{"formula": "WC-type NbN", "sg": "P-6m2", "xc": "RPBE", "E_form [eV atom⁻¹]": -1.19, "lab value": "NbN (hexagonal): formation enthalpy = -56.8 kcal/mol"}
{"formula": "PtAu₂NiSi₄", "sg": "Pm, #6", "xc": "PBE", "E_form [eV atom⁻¹]": -0.24}
{"formula": "AgNS₃", "sg": "R3c, #161", "xc": "PBE", "E_form [eV atom⁻¹]": 0.40}
{"formula": "Sr₂InNbO₆", "sg": "Fm3̄m, #225", "xc": "LDA", "E_form [eV atom⁻¹]": -3.02}
{"formula": "HfGeSi2O8", "sg": "Pm", "xc": "PBEsol", "E_form [eV atom⁻¹]": -2.66}
{"formula": "magnesium germanium nitride (MgGeN₂)", "sg": "R3m, #160", "xc": "PBEsol", "remark": "doubtful", "E_form [eV atom⁻¹]": -0.45}
{"formula": "Nb₂CoCuSn₂", "sg": "P3m1, #156", "xc": "PET-OMat-S (machine-learned potential)", "E_form [eV atom⁻¹]": -0.05}
{"formula": "SnSi₄C₅", "sg": "P3m1, #156", "xc": "PBE", "remark": "doubtful: it includes the strain energy of another functional's geometry", "E_form [eV atom⁻¹]": 0.05}
{"formula": "RuSe2", "sg": "Pnnm", "xc": "PBE", "remark": "doubtful: it includes the strain energy of another functional's geometry", "E_form [eV atom⁻¹]": -0.40, "lab value": "RuSe2 (pyrite type, Pa-3): formation enthalpy = -161.5 kJ/mol (298 K)"}
{"formula": "NbTiCo₄", "sg": "F4̄3m, #216", "xc": "AM05", "remark": "doubtful: it includes the strain energy of another functional's geometry", "E_form [eV atom⁻¹]": -0.30}
{"formula": "Ni₃Sn", "sg": "R3̄m, #166", "xc": "PET-OMat-S (machine-learned potential)", "E_form [eV atom⁻¹]": 0.33, "lab value": "Ni3Sn (P63/mmc): formation enthalpy = -93.8 kJ/mol, or -0.243 eV per atom"}
{"formula": "SnTi₅N₈", "sg": "R3̄m, #166", "xc": "LDA", "remark": "doubtful: it includes the strain energy of another functional's geometry", "E_form [eV atom⁻¹]": -1.29}